Computed values

[PBEsol] OS3Zn4 (P3m1), +2% isotropic strain within the (0001) plane: lattice constant a = 3.734 Å, lattice constant c = 11.71 Å, density = 4.388 g/cm³, mean nearest-neighbour distance = 2.198 Å, shortest Zn–X distance (X in the first shell) = 1.950 Å, longest Zn bond length in the first coordination shell = 2.326 Å
[PBEsol] Ga4InN5 (R-3m): lattice constant a = 3.044 Å, lattice constant c = 37.44 Å, density = 7.688 g/cm³, mean nearest-neighbour distance = 2.139 Å, shortest N–X distance (X in the first shell) = 2.113 Å, longest N bond length in the first coordination shell = 2.269 Å
[PBEsol] SSb4Se2Te3 (Cm): lattice constant a = 18.32 Å, lattice parameter b = 4.170 Å, lattice constant c = 7.414 Å, density = 6.280 g/cm³, mean nearest-neighbour distance = 2.751 Å, conventional unit cell angle β = 98.24 degrees
[PBEsol] La2MgNi2 (P4/mbm), +2% isotropic strain within the (001) plane: lattice constant a = 7.640 Å, lattice constant c = 3.773 Å, density = 6.326 g/cm³, mean nearest-neighbour distance = 2.831 Å, shortest La–X distance (X in the first shell) = 2.935 Å, longest La bond length in the first coordination shell = 2.945 Å; vs measured: unstrained La2MgNi2 (Mo2FeB2 type, P4/mbm): a = 7.654 Å
[PBE+D3(BJ)] MoReS2Te2 (P-6m2), P = 6 GPa: lattice constant a = 3.304 Å, lattice constant c = 12.06 Å, density = 8.758 g/cm³, mean nearest-neighbour distance = 2.531 Å, shortest S–X distance (X in the first shell) = 2.387 Å, longest S bond length in the first coordination shell = 2.387 Å
[PBE] Ni2In-type GaMnPt, ferromagnetically ordered: lattice constant a = 4.355 Å, lattice constant c = 5.509 Å, density = 11.73 g/cm³, mean nearest-neighbour distance = 2.595 Å; vs measured: GaMnPt (P63/mmc): a = 4.334, c = 5.583 Å (single crystal, 300 K, single-crystal X-ray diffraction)
[PBEsol] Ge2HfN4 (Cc), +1.5% isotropic strain within the (100) plane: lattice constant a = 6.395 Å, lattice parameter b = 10.05 Å, lattice constant c = 5.936 Å, density = 7.546 g/cm³, mean nearest-neighbour distance = 1.865 Å, shortest N–X distance (X in the first shell) = 1.793 Å
[PBE] CaMnPb2 (I-4m2): lattice constant a = 4.553 Å, lattice constant c = 20.86 Å, density = 7.826 g/cm³, mean nearest-neighbour distance = 3.051 Å, shortest Pb–X distance (X in the first shell) = 2.837 Å, longest Pb bond length in the first coordination shell = 3.564 Å
[PBEsol] Ca2HgSb (Fm-3m), +3% isotropic strain within the (111) plane: lattice constant a = 7.657 Å, density = 5.964 g/cm³, mean nearest-neighbour distance = 3.203 Å, shortest Ca–X distance (X in the first shell) = 3.198 Å, longest Ca bond length in the first coordination shell = 3.354 Å, strain perpendicular to the (111) plane = -1.950 %
[PBEsol] C4HfNb2Ta (C2/m), -3% isotropic strain within the (001) plane: lattice constant a = 10.21 Å, lattice parameter b = 3.073 Å, lattice constant c = 5.588 Å, density = 11.43 g/cm³, mean nearest-neighbour distance = 2.180 Å, shortest Nb–X distance (X in the first shell) = 2.170 Å
[PBEsol] MoO6W (P4/mmm), P = 7.5 GPa: lattice constant a = 3.762 Å, lattice constant c = 7.523 Å, density = 5.861 g/cm³, mean nearest-neighbour distance = 1.879 Å
[PBE+D3(BJ)] WMoS4 (P-6m2), -1.2% biaxial strain in the (0001) plane: lattice constant a = 3.113 Å, lattice constant c = 12.15 Å, density = 6.644 g/cm³, mean nearest-neighbour distance = 2.395 Å, shortest S–X distance (X in the first shell) = 2.391 Å, longest S bond length in the first coordination shell = 2.400 Å